Benchmark for InOF (Fddd)

Volume
- calculated, PET-OMat-S (machine-learned potential): 13.19 Å³/atom
- calculated, SevenNet-0+D3(BJ) (machine-learned potential): 12.96 Å³/atom
- calculated, DFT-PBE: 13.15 Å³/atom
- calculated, vdW-DF-C09: 12.97 Å³/atom
- calculated, r²SCAN+D3(BJ)-ATM: 12.55 Å³/atom
- calculated, DFT-HSE06: 12.61 Å³/atom
- calculated, DFT-r2SCAN: 12.62 Å³/atom
- calculated, r²SCAN+rVV10: 12.51 Å³/atom
- calculated, DFT-PBEsol: 12.65 Å³/atom
- measured: 12.48 Å³/atom (diffraction)

Density
- calculated, DFT-PBEsol: 6.25 g/cm³
- calculated, DFT-r2SCAN: 6.57 g/cm³
- calculated, r²SCAN+rVV10: 6.63 g/cm³
- calculated, DFT-PBE: 6.303 g/cm³
- calculated, DFT-HSE06: 6.58 g/cm³
- measured: 6.6 g/cm³